DFT results

Experimentally, ZnSe (F-43m) has a volume of 22.55 Å³/atom (diffraction). When ZnSe (Fm-3m) is calculated with optB88-vdW, the volume is 19.7 Å³ per atom.
When Hf1 O3 Zn1 (R32, #155) is calculated with DFT-PBE, the volume is 12.0 Å³ per atom.
Experiment gives Sb2SeTe2 (R-3m) a volume of 30.32 Å³/atom (302 K, diffraction). We ran PBE+D3(BJ) on tetradymite-type Sb₂SeTe₂ and found that its volume is 29.7 Å³ per atom.
Experimentally, FeTe2 (Pnnm) has a volume of 21.44 Å³/atom (diffraction). We ran DFT (r2SCAN) on marcasite FeTe₂ (Pnnm, #58) and found that its volume is 21.2 Å³ per atom.
We ran vdW-DF2 on L12 PdAu3 (Pm-3m) and found that its volume is 19.7 Å³ per atom.
When Nb5VAs2 (P-4m2) is calculated with PET-OMAD-S (machine-learned potential), the volume is 16.0 Å³ per atom.
We ran PW91 on Ir1 Ru1 (R3̄m, #166) and found that its volume is 14.2 Å³ per atom.
We ran DFT-PBE on Co2GeSi (P21) and found that its volume is 11.7 Å³ per atom.
We ran DFT-PBEsol on Sn2SiGe3 (Cm) and found that its volume is 26.0 Å³ per atom.
When ZrSi (Pnma) is measured, the volume is 17.41 Å³/atom (diffraction). We ran DFT-PBE on FeB-type ZrSi and found that its volume is 17.8 Å³ per atom.
We ran bond-order (force field) on ordered CdSe₀.₅Te₀.₅ (P3m1, #156) and found that its volume is 30.7 Å³ per atom.
As measured, Ge (Fd-3m) has a volume of 22.63 Å³/atom (diffraction). We ran DFT-PBE on diamond-cubic Ge (Fd-3m) and found that its volume is 23.9 Å³ per atom.
When Al (Fm-3m) is measured, the volume is 16.60 Å³/atom (diffraction). When hexagonal close-packed Al is calculated with DFT-PBE, the volume is 16.6 Å³ per atom.
When ordered CuGa₀.₅Al₀.₅O₂ (P3̄m1, #164) is calculated with DFT-PBE, the volume is 10.8 Å³ per atom.
When ordered YTa₀.₅Nb₀.₅O₄ (C2, #5) is calculated with DFT-PBEsol, the volume is 12.1 Å³ per atom.
When Al9 Pt2 (P2₁/c, #14) is calculated with DFT-PBEsol, the volume is 16.3 Å³ per atom.
In experiments on CuS (P63/mmc), the volume is 16.97 Å³/atom (diffraction). We ran DFT-PBEsol on hexagonal CuS and found that its volume is 16.5 Å³ per atom.
When Ag1 Cr2 K2 O8 Rb1 (P3̄m1, #164) is calculated with DFT-PBE, the volume is 17.2 Å³ per atom.
We ran DFT-PBE on Al1 As2 Ga2 P1 (I4̄m2, #119) and found that its volume is 22.7 Å³ per atom.
When Bi1 Ni3 Sn3 (Cm, #8) is calculated with DFT (r2SCAN), the volume is 18.5 Å³ per atom.
We ran PW91 on ordered Ba₀.₅Sr₀.₅Si₆ (Amm2, #38) and found that its volume is 20.1 Å³ per atom.
As measured, GeTe (Fm-3m) has a volume of 26.81 Å³/atom (diffraction). When alpha-GeTe is calculated with DFT (r2SCAN), the volume is 28.0 Å³ per atom.
When HfRu (Pm-3m) is measured, the volume is 16.77 Å³/atom (diffraction). We ran vdW-DF-cx on CsCl-type HfRu and found that its volume is 16.7 Å³ per atom.
When ordered Ba₃Si₀.₅Ge₀.₅O₅ (I4̄2m, #121) is calculated with MACE-MPA-0 (machine-learned potential), the volume is 17.9 Å³ per atom.